## In3Al3P2As4 in P3m1, no. 156, +0.75% equibiaxial strain in (0001)
HSE06 hybrid DFT results
lattice constant a: 4.140 Å
lattice constant c: 20.16 Å
density: 4.369 g/cm³
mean distance to the nearest neighbour: 2.487 Å
shortest distance from In to its first shell of neighbours: 2.562 Å
longest distance from In to its first shell of neighbours: 2.640 Å

## C7H5As in Pc, no. 7
rVV10 results
lowest optical phonon at the zone centre (negative if imaginary): 20.76 cm⁻¹

## LaIrIn2 in Cmcm
HSE06 hybrid DFT results
remark: doubtful: it includes the strain energy of another functional's geometry
formation energy: -0.61 eV/atom

## SnSi7C2Ge6 in R3m, -1.6% biaxial strain in the (0001) plane
BEEF-vdW results
volume: 19.4 Å³/atom

## MnFeNi6 in P4/mmm, no. 123, [110]–[001] shear strain: +1.2%
DFT (PBEsol) results
magnetic moment: 1.20 μB/atom

## C7H11NO4 in P2_1, no. 4, pressurized to 1 GPa
r2SCAN+D3(BJ) results
remark: doubtful
electron effective mass: 3.70 m_e

## Fe3TlGe2 in P6/mmm, no. 191
DFT (PBEsol) results
remark: not the ground state
density of states within about 0.2 eV of the Fermi level: 0.745 states/eV per atom
spin polarisation near the Fermi level: -51.49 %
largest spin moment on one atom: 1.504 μB
magnetocrystalline anisotropy per volume (positive for an easy axis): -1.910 MJ/m³

## Cu2ZnSiS3Te in P1, no. 1
HSE06 hybrid DFT results
remark: doubtful: it includes the strain energy of another functional's geometry
energy relative to the Cm order with 50% unlike pairs: 7.984 meV/atom

## PbTeWO6 in P3, no. 143
WC results
formation energy: -1.61 eV/atom

## Pt3Ni3GeSi2 in I-4m2, at 8 GPa
MACE-MPA-0 (machine-learned potential) results
volume: 14.0 Å³/atom

## ZnTiF6 in Fm-3m, no. 225, pressurized to 4 GPa
DFT (PBEsol) results
calculated band gap: 4.23 eV

## BaMgCu2P2 in P-3m1, no. 164, +1.5% equibiaxial strain in (10-10)
HSE06 hybrid DFT results
density of states within about 0.2 eV of the Fermi level: 0.037 states/eV per atom

## HfSn2 in Cmcm
r2SCAN meta-GGA results
reflectance at 589 nm: 55.55 %
refractive index at 589 nm: 3.968
extinction coefficient at 589 nm: 3.321
refractive index at 193 nm: 1.050
extinction coefficient at 193 nm: 2.799

## AuCu3 in Pmm2, no. 25
HSE06 hybrid DFT results
density of states within about 0.2 eV of the Fermi level: 0.240 states/eV per atom
mean Fermi velocity: 12.04 10⁵ m/s

## Hg2Be2SeTe3 in P3m1
DFT (PBEsol) results
volume: 26.7 Å³/atom

## BaYLiTe3 in P2_1/m, no. 11
HSE06 hybrid DFT results
calculated band gap: 1.57 eV

## C2H7NS in Cc, no. 9, pressurized to 4.5 GPa
rVV10 results
volume: 7.7 Å³/atom
measured: C2H7NS (Cc) at ambient pressure: volume = 9.54 Å³/atom (193 K, diffraction)

## Ti10B5CSi4 in Pm, +1% uniaxial strain along [100], other dimensions held
r2SCAN meta-GGA results
density of states within about 0.4 eV of the Fermi level: 0.438 states/eV per atom
energy relative to the unstrained cell: 0.905 meV/atom
uniaxial stress, positive in tension: 2.387 GPa

## TaTiRu2 in Pmma, +1.5% biaxial strain in the (010) plane, other dimensions held
OFR2 results
density of states within about 0.2 eV of the Fermi level: 0.646 states/eV per atom

## C8H26Al2N4 in P-1, no. 2, pressurized to 1.5 GPa
vdW-DF results
calculated band gap: 3.99 eV

## Ti5Co6Cu in Immm, no. 71, under uniaxial strain of -3% in the [001] direction
MACE-MPA-0 (machine-learned potential) results
energy relative to the unstrained cell: 4.911 meV/atom
uniaxial stress, positive in tension: -4.045 GPa

## Ti4GeN2 in Cmcm, no. 63, under uniaxial strain of +1.5% in the [100] direction
DFT (PBEsol) results
density of states within about 0.4 eV of the Fermi level: 0.477 states/eV per atom

## Hf2SnSSe5 in P3m1, no. 156, -2% equibiaxial strain in (0001)
PET-OMAD-S+D3(BJ) (machine-learned potential) results
energy relative to the unstrained cell: 7.998 meV/atom
mean in-plane stress, positive in tension: -2.884 GPa

## V3Ru3Ga2 in R3m, no. 160
r2SCAN+SOC results
remark: doubtful: the average over energy may be far from the value at the Fermi level itself, and can even change the other way
density of states within about 0.2 eV of the Fermi level: 0.557 states/eV per atom